| formula | space group | system | measured | functional | remark | result |
|---|---|---|---|---|---|---|
| WC-type NbN | P-6m2 | -4.5% biaxial strain in the (0001) plane | - | RPBE | - | density of states within about 0.2 eV of the Fermi level 0.084 states/eV per atom; energy relative to the unstrained cell 109.7 meV/atom; mean in-plane stress, positive in tension -37.75 GPa |
| LuGaGe | P-6m2, #187 | - | - | r2SCAN | - | density of states within about 0.2 eV of the Fermi level 0.273 states/eV per atom; mean Fermi velocity 6.411 10⁵ m/s |
| HgGeSe2 | P-6m2 | - | - | LDA | - | density of states within about 0.2 eV of the Fermi level 0.327 states/eV per atom |
| beta-ThNi₂P₂ | - | biaxially strained by +2.25% in the (100) plane, cell otherwise fixed | - | r2SCAN | - | density of states within about 0.2 eV of the Fermi level 0.430 states/eV per atom; energy relative to the unstrained cell 16.86 meV/atom; mean in-plane stress, positive in tension 7.489 GPa |
| Mn₂Fe₂N | Cmmm, #65 | uniaxially strained by -2.25% along [001] | - | optB88-vdW | - | density of states within about 0.2 eV of the Fermi level 1.239 states/eV per atom; spin polarisation near the Fermi level 24.14 %; largest spin moment on one atom 1.882 μB |
| Ti₂NbVN₄ | R3m, #160 | -3% (10-10) biaxial strain | - | PBEsol | - | density of states within about 0.2 eV of the Fermi level 0.499 states/eV per atom; energy relative to the unstrained cell 32.19 meV/atom; mean in-plane stress, positive in tension -18.40 GPa |
| Hf₂Zr₂C₃N | R3m, #160 | - | - | PBE | - | density of states within about 0.2 eV of the Fermi level 0.159 states/eV per atom |
| Mn2Ni4PbGa | R-3m | - | - | LDA | - | density of states within about 0.2 eV of the Fermi level 0.634 states/eV per atom; spin polarisation near the Fermi level -20.14 %; largest spin moment on one atom 3.212 μB |
| Cu₂NCl | P3m1, #156 | - | - | AM05 | - | density of states within about 0.2 eV of the Fermi level 0.889 states/eV per atom; mean Fermi velocity 2.169 10⁵ m/s; spin polarisation near the Fermi level -19.48 %; largest spin moment on one atom 0.280 μB |
| GdCo₅ | P6/mmm, #191 | - | - | r2SCAN+rVV10 | not the ground state | density of states within about 0.2 eV of the Fermi level 1.189 states/eV per atom; spin polarisation near the Fermi level -77.46 % |
| cobalt (Co) | Fm-3m, #225 | - | Young's modulus 199.7 GPa (β (fcc), 298 K), C11 225 GPa (298 K); Co (P63/mmc): shear modulus 75 GPa | optB86b-vdW | - | density of states within about 0.2 eV of the Fermi level 1.174 states/eV per atom; mean Fermi velocity 3.658 10⁵ m/s; spin polarisation near the Fermi level -74.31 %; shear modulus (Hill average) 108.7 GPa; Young's modulus (Hill average) 281.3 GPa; elastic constant C11 313.1 GPa |
| CuSnO₂ | P4mm, #99 | - | - | rVV10 | doubtful | density of states within about 0.2 eV of the Fermi level 0.358 states/eV per atom |
| Co₄HfZrSi₄ | P4/mmm, #123 | +3.6% axial strain along [110] at fixed cross-section | - | r2SCAN+rVV10 | - | density of states within about 0.2 eV of the Fermi level 0.550 states/eV per atom |
| LiPd2Sb | Fm-3m | - | - | PBE | - | density of states within about 0.2 eV of the Fermi level 0.419 states/eV per atom; mean Fermi velocity 7.772 10⁵ m/s; Drude plasma energy (mean over directions) 6.512 eV; resistivity times mean free path, ρλ (mean over directions) 9.199 10⁻¹⁶ Ω m² |
| In2BSb3 | Imm2 | +2.4% uniaxial strain along [001] | - | LDA (VWN) | - | density of states within about 0.2 eV of the Fermi level 0.083 states/eV per atom |
| AgLi5AlSn | R3m | -2.4% uniaxial strain along [0001] | - | LDA | - | density of states within about 0.2 eV of the Fermi level 0.324 states/eV per atom |
| HfZr₂RuN₂ | Amm2, #38 | - | - | PBE | - | density of states within about 0.2 eV of the Fermi level 0.667 states/eV per atom |
| simple cubic bismuth | Pm-3m, #221 | - | Bi (R-3m): shear modulus 12 GPa (static); Bi (rhombohedral, R-3m): Young's modulus 32 GPa | LDA | - | density of states within about 0.2 eV of the Fermi level 0.532 states/eV per atom; mean Fermi velocity 17.53 10⁵ m/s; shear modulus (Hill average) 22.20 GPa; Young's modulus (Hill average) 58.72 GPa; elastic constant C11 145.0 GPa; elastic constant C12 10.18 GPa |
| SrCu₂N₂ | P2/m, #10 | biaxially strained by +1.5% in the (010) plane, cell otherwise fixed | - | PBE | - | density of states within about 0.2 eV of the Fermi level 0.713 states/eV per atom; energy relative to the unstrained cell 3.395 meV/atom; mean in-plane stress, positive in tension 2.485 GPa |
| Ag₃In₄ | I4/mmm, #139 | - | - | WC | - | density of states within about 0.2 eV of the Fermi level 0.355 states/eV per atom |
| MnFe2Co | C2/m | - | - | PBEsol | - | density of states within about 0.2 eV of the Fermi level 1.054 states/eV per atom; spin polarisation near the Fermi level 41.09 %; largest spin moment on one atom 2.539 μB |
| Hf₂Ta₃C₅ | R-3m, #166 | - | - | r2SCAN | - | density of states within about 0.2 eV of the Fermi level 0.255 states/eV per atom |
| arsenic monosulfide (AsS) | Fm-3m, #225 | - | - | LDA | - | density of states within about 0.2 eV of the Fermi level 0.580 states/eV per atom |
| Ag₂CuSn | Pmn2₁, #31 | - | - | r2SCAN | - | density of states within about 0.2 eV of the Fermi level 0.262 states/eV per atom |
| C15 CaPd2 | Fd-3m | at 1.5 GPa | - | AM05 | - | density of states within about 0.2 eV of the Fermi level 0.578 states/eV per atom |
| VHfSSe3 | Pm | - | - | PBE+D3(BJ) | - | density of states within about 0.2 eV of the Fermi level 0.450 states/eV per atom; spin polarisation near the Fermi level 72.29 %; largest spin moment on one atom 1.153 μB |
| CuZnO2 | P3m1 | - | - | PBEsol | - | density of states within about 0.2 eV of the Fermi level 0.682 states/eV per atom; mean Fermi velocity 2.102 10⁵ m/s |
| CoPdPt | P3m1, #156 | at the lattice parameters of CoPdNi | - | PW91 | - | density of states within about 0.2 eV of the Fermi level 0.969 states/eV per atom; mean Fermi velocity 4.115 10⁵ m/s; spin polarisation near the Fermi level -56.94 %; largest spin moment on one atom 1.892 μB |
| CoNiSn₂ | Pmc2₁, #26 | at the lattice parameters of CoNiGe₂ | - | r2SCAN | - | density of states within about 0.2 eV of the Fermi level 0.269 states/eV per atom |
| HfZrSe₂Te₂ | - | two-dimensional crystal, both in-plane lattice constants changed by +2.4% | - | LDA | - | density of states within about 0.2 eV of the Fermi level 0.166 states/eV per atom; energy relative to the unstrained cell 8.687 meV/atom; mean in-plane stress, positive in tension 1.515 N/m |
| rock-salt NbC | Fm-3m | - | - | r2SCAN | - | density of states within about 0.2 eV of the Fermi level 0.353 states/eV per atom; mean Fermi velocity 8.442 10⁵ m/s |
| PtFe₂ | P-3m1, #164 | - | - | AM05 | - | density of states within about 0.2 eV of the Fermi level 1.138 states/eV per atom; mean Fermi velocity 2.706 10⁵ m/s; spin polarisation near the Fermi level -69.52 %; largest spin moment on one atom 2.766 μB |